DFT (PBEsol) gives Hf2TiGeO8 in Cm an effective mass of electrons of 5.43 m_e.

GLLB-SC predicts that Sn2HfS6 in P-3m1 (-3% biaxial strain in the (0001) plane) has a mh* (harmonic average over directions) of 0.428 m_e.

DFT (PBEsol) predicts that In1 P2 Rb1 Sr1 in P-4m2 has a volume of 35.8 A^3/atom.

rSCAN gives Br6 K2 Se1 in Fm-3m (remark: doubtful) a mh* (harmonic average over directions) of 1.069 m_e.

PBE+D3(BJ) predicts that C1 Ge1 Pb2 in P3m1 has a computed energy band gap of 0.00 eV.

DFT-LDA gives Ru1 Si1 V1 in F-43m a compression modulus of 196 GPa.

PW91 gives Ba1 Mg1 O8 Si2 Sr2 in P-3m1 (remark: doubtful: it includes the strain energy of another functional's geometry) a formation energy from the elements of -2.99 eV atom⁻¹.

rVV10 predicts that alpha-GeTe in R3m has a volume of 29.3 A^3/atom. As measured, GeTe (Fm-3m) has a volume of 27.16 Å³/atom (diffraction).

PBE+D3(BJ) gives WReS3Te in P3m1 a net magnetization of 0.05 μ_B/atom.

PET-MAD-S 1.6 (machine-learned potential) predicts that Cd1 Cu1 S2 in P3m1 has a formation energy from the elements of -0.48 eV atom⁻¹.

DFT (PBE) gives Al1 Os2 Ta1 in Fm-3m a formation energy from the elements of -0.52 eV atom⁻¹.

r2SCAN meta-GGA gives WC-type VN a volume of 8.5 A^3/atom. Experimentally, VN (Fm-3m) has a volume of 8.82 Å³/atom (293 K, diffraction).

DFT (PBE) gives O6 Sn1 Sr2 Ta1 in P4/mmm a volume of 14.4 A^3/atom.

HSE06@PBE gives ordered In0.4Ga0.2Al0.4P in Cm (under biaxial strain of -3% in the (001) plane) a computed smallest direct gap of 2.341 eV.

DFT (PBE) gives Co4 Ge1 Mg1 in P-6m2 (at a pressure of 5 GPa) a volume of 11.7 A^3/atom.

DFT-LDA predicts that Hf3 O8 Sn1 in Pm-3m has a computed energy band gap of 0.30 eV.